Y<sub>2</sub>O<sub>3</sub> (space group P2<sub>1</sub>/m), +0.75% (010) biaxial strain
functional: r2SCAN meta-GGA
volume: 13.9 Å³ per atom
expt.: unstrained Y2O3 (Ia-3): volume 14.91 Å³/atom (diffraction)

face-centered cubic Pd
functional: DFT (PBE)
volume: 15.3 Å³ per atom
expt.: volume 14.75 Å³/atom (diffraction)

RbGaO<sub>2</sub> (space group Fd-3m), (001) in-plane biaxial strain of +2%, no out-of-plane cell relaxation
functional: DFT-LDA
energy relative to the unstrained cell: 8.131 meV/atom
mean in-plane stress, positive in tension: 3.502 GPa

HfNbSe<sub>4</sub>, two-dimensional crystal, in-plane uniaxial ε = -0.5%, ⊥ shortest lattice translation
functional: PBEsol+SOC
theoretical band gap: 0.00 eV

cinnabar-type HgSe (space group P3<sub>2</sub>21), -1% (0001) biaxial strain
functional: PBE+D3(BJ)
lattice constant a: 4.241 Å
lattice constant c: 9.868 Å
density: 9.059 g/cm³
mean distance to the nearest neighbour: 2.567 Å
shortest distance from Se to its first shell of neighbours: 2.567 Å
longest distance from Se to its first shell of neighbours: 2.567 Å
expt.: unstrained HgSe (sphalerite, F-43m): density 8.25 g/cm³

YSc<sub>3</sub>GaN<sub>5</sub> (space group Cm)
functional: PET-OMat-S (machine-learned potential)
bulk modulus: 171 GPa

Ga<sub>5</sub>AlP<sub>6</sub> (space group P3m1), +1% (0001) biaxial strain
functional: DFT (PBE)
lowest optical phonon at the zone centre (negative if imaginary): 49.17 cm⁻¹

InAlO<sub>3</sub> (space group Pm-3m)
functional: DFT (PBEsol)
density: 6.337 g/cm³
mean distance to the nearest neighbour: 1.991 Å
lattice constant a: 3.677 Å
mean distance from the In site to its 12 nearest neighbours: 2.600 Å

NbZrN<sub>2</sub> (space group P-6m2)
functional: DFT (PBEsol)
remark: doubtful
mean Fermi velocity: 4.315 10⁵ m/s

TlGaSeTe (space group Fmmm)
functional: DFT (PBEsol)
volume: 27.5 Å³ per atom

Sn<sub>3</sub>SiC<sub>2</sub> (space group P3m1), pressurized to 8 GPa
functional: rVV10
change in volume: -10.47 %

Ag<sub>3</sub>Hg (space group Pm-3m)
functional: DFT (PBEsol)
density of states within about 0.2 eV of the Fermi level: 0.257 states/eV per atom
mean Fermi velocity: 13.21 10⁵ m/s
shear modulus (Hill average): 28.01 GPa
Young's modulus (Hill average): 77.41 GPa
elastic constant C11: 129.2 GPa
elastic constant C12: 99.27 GPa

Ge<sub>3</sub>SiO<sub>8</sub> (space group R-3), (0001) in-plane biaxial strain of +2.4%, no out-of-plane cell relaxation
functional: r²SCAN+D3(BJ)
hole mass (harmonic mean over directions): 0.746 m_e

SnSi7 (space group P-43m), +1.5% uniaxial strain along [110]
functional: GFN1-xTB (tight binding)
volume: 23.1 Å³ per atom

VSnO4 (space group Pnc2)
functional: DFT-LDA
remark: doubtful: it includes the strain energy of another functional's geometry
formation energy: -2.29 eV per atom

CrVTe<sub>4</sub> (space group P-6m2)
functional: rev-vdW-DF2
formation energy: -0.18 eV per atom

CsRbPtCl6 (space group F-43m), at 4.5 GPa
functional: revPBE
theoretical band gap: 1.62 eV

HfGeSiSe<sub>6</sub> (space group P2)
functional: DFT (PBE)
mean distance from the Se site to its first shell of neighbours: 2.393 Å

W4Te3S5, sheet, +1.5% biaxial strain in its plane
functional: DFT (PBE)
density of states within about 0.2 eV of the Fermi level: 0.180 states/eV per atom
energy relative to the unstrained cell: 6.030 meV/atom
mean in-plane stress, positive in tension: 1.944 N/m

Fe<sub>3</sub>Ir<sub>4</sub>Ni<sub>2</sub>Si<sub>3</sub> (space group P-3m1)
functional: r2SCAN meta-GGA
remark: doubtful: the average over energy may be far from the value at the Fermi level itself, and can even change the other way
density of states within about 0.4 eV of the Fermi level: 0.446 states/eV per atom

zinc-blende CdTe
functional: DFT (PBE)
shear modulus (Hill average): 13.81 GPa
Young's modulus (Hill average): 36.73 GPa
elastic constant C11: 47.13 GPa
elastic constant C12: 30.24 GPa
elastic constant C44: 19.20 GPa
expt.: shear modulus 14.2 GPa, Young's modulus 38.1 GPa (literature aggregate value), C11 53.3 GPa (cubic, single crystal, 300 K, ultrasonic or resonance frequency), C12 38.4 GPa (zincblende, 77 K), C44 20.18 GPa (293 K)

RbLiTa<sub>2</sub>O<sub>6</sub> (space group R3m)
functional: MACE-MPA-0 (machine-learned potential)
volume: 13.2 Å³ per atom

Cs2LiScCl6 (space group R-3m)
functional: DFT (PBE)
volume: 29.2 Å³ per atom
expt.: volume 27.66 Å³/atom (diffraction)

LaCo<sub>2</sub>As<sub>2</sub> (space group I4/mmm)
functional: DFT (PBEsol)
magnetic moment: 0.33 μB per atom
expt.: saturation moment per atom 0.2 μB (single crystal, 2 K, magnetization against field)

NaLaTi<sub>2</sub>O<sub>6</sub> (space group Amm2)
functional: AM05
electron effective mass: 0.86 electron masses

rutile-type PdF<sub>2</sub> (space group P4<sub>2</sub>/mnm), in the CrF<sub>2</sub> lattice
functional: DFT (PBE)
mean distance to the nearest neighbour: 2.033 Å
mean distance from the Pd site to its 6 nearest neighbours: 2.129 Å

rock-salt AgCl
functional: PBE+SOC
volume: 22.4 Å³ per atom
expt.: volume 21.33 Å³/atom (diffraction)

ScBa<sub>2</sub>BiO<sub>6</sub> (space group P4/mmm)
functional: PET-OMat-S (machine-learned potential)
volume: 15.5 Å³ per atom

V<sub>2</sub>NbMoO<sub>8</sub> (space group Cmmm), (100) in-plane biaxial strain of +2%, no out-of-plane cell relaxation
functional: DFT (PBE)
density of states within about 0.4 eV of the Fermi level: 0.522 states/eV per atom
spin polarisation near the Fermi level: 69.21 %
largest spin moment on one atom: 1.527 μB
energy relative to the unstrained cell: 11.69 meV/atom
mean in-plane stress, positive in tension: 8.496 GPa

HfZrTi<sub>2</sub>Si<sub>4</sub> (space group Pmmm), pressurized to 6 GPa
functional: r2SCAN meta-GGA
lattice constant a: 3.723 Å
lattice constant b: 4.310 Å
lattice constant c: 7.666 Å
density: 6.451 g/cm³
mean distance to the nearest neighbour: 2.666 Å
shortest distance from Hf to its first shell of neighbours: 2.661 Å

Ca<sub>2</sub>AsH (space group P-6m2), pressurized to 6 GPa
functional: HSE06@PBE
theoretical band gap: 2.18 eV

ScB<sub>5</sub>P<sub>6</sub> (space group Amm2), in the AlB<sub>5</sub>P<sub>6</sub> lattice
functional: PBE+D3(BJ)
mean distance to the nearest neighbour: 1.873 Å
mean distance from the Sc site to its 3 nearest neighbours: 2.255 Å